Simulation summary

hexagonal CrSi$_2$ / SevenNet-l3i5 (machine-learned potential) / cell volume per atom: 11.9 Å3/atom [experiment: volume = 12.02 Å³/atom (diffraction)]
K$_3$ScH$_6$ [#12] / PBEsol / cell volume per atom: 17.6 Å3/atom